{"compound": "VTi3O8", "space_group": "C222", "method": "DFT (PBE)", "highest spin magnetic moment among all atomic sites [μB]": 0.721}
{"compound": "Nb3W3C5", "space_group": "Cm", "system": "+1.6% uniaxial strain along [100]", "method": "PW91", "theoretical electronic band gap [eV]": 0.00}
{"compound": "CaCN2", "space_group": "R-3m", "system": "under biaxial strain of -0.5% in the (0001) plane", "method": "DFT (PBEsol)", "average electron effective mass [m_e]": 0.60}
{"compound": "IrNi2Si6", "space_group": "Immm", "system": "on the lattice of CoNi2Si6", "method": "DFT (PBEsol)", "mean distance to the closest neighbouring atom [Å]": 2.288, "average nearest-neighbor distance at the 8-coordinate Ir site [Å]": 2.391}
{"compound": "LiAlZr2O6", "space_group": "Pmm2", "method": "DFT (PBEsol)", "average electron effective mass [m_e]": 0.54}
{"compound": "ZnGa6SiN8", "space_group": "P-42m", "system": "+1.2% shear strain between [110] and [001]", "method": "AM05", "remark": "doubtful", "hole conductivity effective mass (directional harmonic mean) [m_e]": 0.503}
{"compound": "Si2C3", "space_group": "I-4m2", "system": "+2.4% uniaxial deformation along [001]", "method": "GFN1-xTB (tight binding)", "average electron effective mass [m_e]": 0.54}
{"compound": "1T-PtSe2", "space_group": "P-3m1", "system": "under biaxial strain of +2.4% in the (0001) plane", "lab value": "unstrained PtSe2 (P-3m1): volume = 20.18 Å³/atom (diffraction)", "method": "vdW-DF-C09", "average volume per atom [A^3/atom]": 20.7}
{"compound": "ScTaGa2As2", "space_group": "F222", "system": "+1% biaxial strain in the (100) plane", "method": "DFT (PBEsol)", "theoretical electronic band gap [eV]": 0.00}
{"compound": "Fe6CoPt", "space_group": "P4/mmm", "system": "+1.6% (100) biaxial strain, out-of-plane dimension fixed", "method": "PET-OMat-S (machine-learned potential)", "strain energy Es [meV per atom]": 7.565, "mean in-plane stress (negative in compression) [GPa]": 5.956}
{"compound": "TiSnSe4", "space_group": "P2/m", "system": "using the ZrSnSe4 cell parameters", "method": "PBE+D3(BJ)", "D(EF) [states/eV per atom]": 0.291}
{"compound": "CoNbO4", "space_group": "C2/m", "lab value": "volume = 11.76 Å³/atom (diffraction)", "method": "PBE+U", "average volume per atom [A^3/atom]": 12.2}
{"compound": "K6MnTe4", "space_group": "P63mc", "system": "spins alternating (0001) planes", "method": "DFT (PBE)", "theoretical electronic band gap [eV]": 1.60}
{"compound": "Cr2AlAs", "space_group": "P21", "system": "+3% (100) biaxial strain, out-of-plane dimension fixed", "method": "PET-OMat-S (machine-learned potential)", "strain energy Es [meV per atom]": 18.19, "mean in-plane stress (negative in compression) [GPa]": 6.902}
{"compound": "MoNbAg2Al4", "space_group": "Pmm2", "system": "-2.4% biaxial strain in the (100) plane", "method": "DFT (PBEsol)", "average volume per atom [A^3/atom]": 15.6}
{"compound": "1T-HfSe2", "space_group": "P-3m1", "system": "+3% biaxial strain in the (0001) plane", "lab value": "unstrained HfSe2 (1T, P-3m1): smallest direct gap = 2.02 eV (reflectivity)", "method": "GW (G0W0 from PBE)", "theoretical Eg (direct) [eV]": 1.941}
{"compound": "Pb3Hf2SnO9", "space_group": "P4/mmm", "method": "DFT (PBE)", "theoretical Eg (direct) [eV]": 2.532}
{"compound": "Sc2GaN3", "space_group": "P-3m1", "system": "under biaxial strain of -1.2% in the (0001) plane", "method": "DFT (PBEsol)", "strain energy Es [meV per atom]": 4.932, "mean in-plane stress (negative in compression) [GPa]": -6.384}
{"compound": "Sr6Ru2ZnO12", "space_group": "C2/m", "system": "at 9 GPa", "method": "DFT (PBE)", "average volume per atom [A^3/atom]": 13.2}
{"compound": "Al2B4N5As", "space_group": "P3m1", "method": "PBE+D3(BJ)", "formation energy [eV/atom]": -0.62}
{"compound": "WSSe", "space_group": "P-6m2", "system": "+2% (0001) biaxial strain, out-of-plane dimension fixed", "method": "PBE+D3(BJ)", "hole conductivity effective mass (directional harmonic mean) [m_e]": 0.654, "strain energy Es [meV per atom]": 11.64, "mean in-plane stress (negative in compression) [GPa]": 5.031}
{"compound": "Ba2TiRuO6", "space_group": "P4/mmm", "system": "-3% (001) biaxial strain, out-of-plane dimension fixed", "method": "r2SCAN meta-GGA", "magnetic moment [μB per atom]": 0.19}
{"compound": "Pb3Hf2TiO9", "space_group": "Pm", "method": "r2SCAN meta-GGA", "remark": "doubtful", "hole conductivity effective mass (directional harmonic mean) [m_e]": 0.576}
{"compound": "NaNbSe2", "space_group": "P63/mmc", "system": "under biaxial strain of -2.4% in the (0001) plane", "lab value": "unstrained NaNbSe2 (P63/mmc): a = 3.476, c = 15.366 Å (diffraction)", "method": "DFT (PBEsol)", "unit-cell parameter a [Å]": 3.432, "length of lattice vector c [Å]": 15.13, "mass per unit volume [g/cm3]": 5.890, "mean distance to the closest neighbouring atom [Å]": 2.666, "min. Nb–1NN distance [Å]": 2.587, "maximum distance from Nb to its first-shell neighbors [Å]": 2.587}